TaCr2 (P63/mmc) was studied in PBEsol, where its volume equals 13 Å^3/atom. As measured, it has a volume of 14.11 Å³/atom (diffraction).

CrFe₂AuN (#123) was studied in PBEsol, where its volume equals 11 Å^3/atom.

TaW₇ (#123) was studied in MS-PBEl, where its volume equals 16 Å^3/atom.

Within PBEsol, W₅Co₂Ni₅ (#12) is found to have a volume of 12 Å^3/atom.

KCoO₂ (#194) was studied in mBEEF, where its volume equals 11 Å^3/atom. Experimentally, KCoO2 (P4/nmm) has a volume of 14.36 Å³/atom (diffraction).

MnIn (#123) was studied in LDA, where its volume equals 16 Å^3/atom.

Within MACE-MPA-0 (machine-learned potential), potassium hexafluoroplatinate(IV) (#164) is found to have a volume of 16 Å^3/atom. When it is measured, the volume is 14.81 Å³/atom (diffraction).

Within PBEsol, cubic perovskite strontium ferrate(IV) ((001)-plane biaxial strain: -1%) is found to have a volume of 11 Å^3/atom.

MnFePdNi5 (P4/mmm) was studied in PET-OMat-S (machine-learned potential), where its volume equals 12 Å^3/atom.

Within PET-OMat-S (machine-learned potential), Ni₂GaS₃ (#8) (Cm ordering) is found to have a volume of 17 Å^3/atom.

Mg₂BeZn₂Te₅ (#119) (-1.6% [110] uniaxial strain) was studied in PBEsol, where its volume equals 29 Å^3/atom.

Within MACE-MPA-0 (machine-learned potential), In₂Al₂NAs₃ (#25) (+2% [001] uniaxial strain) is found to have a volume of 22 Å^3/atom.

Within rigid-ion Morse (force field), kyanite (Al₂SiO₅) (#2) ((001)-plane biaxial strain: +2%) is found to have a volume of 9 Å^3/atom. Experimentally, unstrained Al2SiO5 (P-1) has a volume of 9.14 Å³/atom (diffraction).

Ba₄Zn₆TlSiSn₈ (#121) was studied in HSE03, where its volume equals 27 Å^3/atom.

Within r2SCAN, K₃NaNb₄O₁₂ (#229) is found to have a volume of 13 Å^3/atom.

Within HSE06, HfPd₉Ga₂ (#123) is found to have a volume of 15 Å^3/atom.